Calculated properties

Na2Te2AsPO10 [P1] by DFT-r2SCAN → density 4.294 g/cm³, mean distance to the nearest neighbour 1.774 Å, lattice constant a 5.692 Å, lattice constant b 6.592 Å, lattice constant c 6.951 Å, mean distance from P to its 4 nearest neighbours 1.546 Å
1T-NiLi2O2, (0001) facet, 9.9 Å thick film by WC → calculated band gap 1.3 eV
AlAg12Mg3 [P4/mmm, #123] by optB88-vdW → density of states within about 0.4 eV of the Fermi level 0.295 states/eV per atom
ordered Cd0.25Hg0.75S [Pmn21, #31], substitutional zinc impurity at the cadmium site (Zn_Cd), substituted fraction x = 1/4 by HLE17 → calculated widest gap near the Fermi level 0.869 eV, calculated gap between filled and empty levels 0.869 eV
LuAG (lutetium aluminum garnet), substitutional titanium impurity at the lutetium site (Ti_Lu), substituted fraction x = 1/12 by AM05 → net spin moment of the cell 1 μB, largest spin moment on one atom 0.885 μB
ordered Pb3CdSe0.5Te3.5 [Pm, #6], neutral lead-site vacancy (V_Pb) (site 1 of 6), periodic cell with 32 atoms by DFT-r2SCAN → calculated widest gap near the Fermi level 0.720 eV, calculated gap between filled and empty levels 0.000 eV
silver copper sulfide (AgCuS) [Cmcm, #63], neutral copper-on-silver antisite defect (Cu_Ag), periodic cell with 24 atoms by DFT-HSE06 → calculated widest gap near the Fermi level 1.135 eV, calculated gap between filled and empty levels 1.135 eV; vs experimental value: undoped AgCuS (room-temperature orthorhombic (beta), Cmc21): band gap = 0.9 eV (optical diffuse reflectance)
NbVO4 [Pmma, #51] by DFT-PBEsol → density of states within about 0.4 eV of the Fermi level 0.458 states/eV per atom, spin polarisation near the Fermi level 40.36 %, largest spin moment on one atom 1.122 μB
Mo2Ti3 [R-3m, #166], (0001) facet, 4.6 Å thick film by MACE-MPA-0 (machine-learned potential) → surface energy 1.9 J/m2
Al2CoTa [P4/mmm, #123], (110) facet, 12.0 Å thick film by DFT-PBEsol → work function 4.5 eV
MgLaRhSi2 [I-4m2] by DFT (LDA) (remark: doubtful: it includes the strain energy of another functional's geometry) → formation energy -0.8 eV/atom
Al7Au [Fm-3m, #225], substitutional zinc impurity at the aluminum site (Zn_Al) (next to 12 Al), substituted fraction x = 1/56 by AM05 (remark: doubtful) → density of states within about 0.4 eV of the Fermi level 0.383 states/eV per atom